Benchmark for C6H8Ag2N4O6S (P-1)

### Volume
| source | value | notes |
|---|---|---|
| r2SCAN+rVV10 | 10.21 Å³/atom | calculated |
| expt. | 10.87 Å³/atom | 273 K, diffraction |